Ni₅Pd₃Si₂Ge₆ (Pm) was studied in PET-OMat-S (machine-learned potential), where its bulk modulus B equals 132 GPa.
Ru₂Al₃(001) surface (I4/mmm) (7.1 Å slab) was studied in MACE-MPA-0 (machine-learned potential), where its surface energy σ equals 1.45 J/m².
The neutral Ta vacancy (6-fold site) in epsilon-TaN (P6̄2m) (36-site supercell) was studied in rev-vdW-DF2, where its DOS within ~0.4 eV of E_F equals 0.197 states/eV per atom.
Within r2SCAN+SOC, CoWP(001) surface (Pnma) (6.7 Å slab) is found to have a DOS within ~0.2 eV of E_F of 0.592 states/eV per atom.
A (110) film of PtAgCuZn (about 9 Å thick (on the ordered crystal's own axes), with Pd for the outermost Ag) was studied in DFT (PBEsol), where its E_vac − E_F equals 5.01 eV.
ordered Mo₀.₂₅W₀.₇₅ (I4/mmm) (+1% biaxial strain in the (001) plane) was studied in SCAN, where its DOS within ~0.4 eV of E_F equals 0.460 states/eV per atom.
Within revPBE, substitutional N on the O site (site 3 of 4) in YLuSi₂O₇ (C2) (4.76% N doping) is found to have a total spin moment per cell of 1 μ_B and a maximum site-projected spin moment of 0.657 μ_B.
A freestanding sheet of PbSnSe₃ was studied in DFT (LDA), where its DOS within ~0.4 eV of E_F equals 0.361 states/eV per atom.
Ge₃C(112̄0) surface (P3m1) (3.6 Å slab) was studied in DFT (PBEsol), where its calculated VBM–CBM gap equals 0.39 eV.
Within PBE+D3(BJ), the (11-20) surface of ZnHgTe2 (R3m) (9.1 Å film) is found to have an ionization potential of 5.09 eV.
The neutral Cs vacancy in Cs₂PdCl₄ (P4/mmm) (28-site supercell) was studied in DFT (r2SCAN), where its total spin moment per cell equals 1 μ_B and its maximum site-projected spin moment equals 0.144 μ_B.
Within DFT (PBEsol), a slab model of the (112̄0) surface of NbB₂ (thickness ≈ 9 Å, W substituted for the outermost Nb) is found to have a DOS within ~0.2 eV of E_F of 0.403 states/eV per atom.
Within PBE+D3(BJ), a sheet of MgAl2H8 (P-3m1) (1 layer) is found to have a vertical distance between the top and bottom atoms of 6.821 Å and a unit cell dimension a of 5.177 Å.
A neutral Si vacancy in Ru4GeSi3 (R3) (32-atom cell) was studied in DFT (r2SCAN), where its average outward relaxation of the first-neighbor shell around the defect equals -0.038 Å and its maximum displacement of a host atom from its unrelaxed position equals 0.126 Å.
Within DFT (LDA), the neutral O vacancy in α-SnO (32-site supercell) is found to have a DOS within ~0.4 eV of E_F of 0.057 states/eV per atom.
Within DFT (PBE), GeC(112̄0) surface (R3̄m) (8.1 Å slab) is found to have an average nearest-neighbor distance of 1.732 Å, a film thickness measured between the outermost atomic centers of 6.954 Å and a minimum interatomic distance of 1.332 Å.
In experiments on BaCoO3 (P63/mmc), the ordered moment is 0.53 μB (for Co, by neutron diffraction, on a powder). Within DFT (PBEsol), hexagonal BaCoO₃ is found to have a DOS within ~0.4 eV of E_F of 0.446 states/eV per atom, a spin polarisation near the Fermi level of -72.54 % and a maximum site-projected spin moment of 0.776 μ_B.
Within DFT (PBEsol), a (100) film of Ti2WSi6 (about 8 Å thick ({001} on the underlying tetragonal axes)) is found to have a unit cell dimension a of 3.130 Å, a cell length b of 9.782 Å, an average nearest-neighbor distance of 2.492 Å and a vertical distance between the top and bottom atoms of 6.320 Å.
Within DFT (PBEsol), substitutional Sb on the Ge site in a sheet of GeTiO₃ (16.7% Sb doping) is found to have a calculated maximum bandgap in the neighbourhood of the Fermi energy of 1.629 eV and a calculated energy of the lowest unoccupied state relative to the highest occupied state of 0.075 eV.
ordered Ge₀.₃₇₅Si₀.₆₂₅ (P3m1) was studied in DFT (PBEsol), where its unit cell dimension a equals 3.894 Å and its c-axis length equals 12.84 Å.
Within DFT (PBE), Au₂PbP₂(110) surface (Cmcm) (12.7 Å slab) is found to have a calculated VBM–CBM gap of 0.00 eV.
ordered NiGe₀.₅Si₀.₅(001) surface (P2₁/m) (11.5 Å slab) was studied in DFT (PBE), where its surface energy σ equals 1.35 J/m².
Substitutional In on the Ti site (site 2 of 2) in NbTi₃O₈ (Cmmm) (substitution level 1/6) was studied in DFT (PBEsol), where its DOS within ~0.4 eV of E_F equals 0.386 states/eV per atom.
ordered Mg₀.₇₅Zn₀.₂₅O(112̄0) surface (R3̄m) (7.6 Å slab) was studied in r2SCAN+D4, where its E_vac − E_CBM equals 3.03 eV.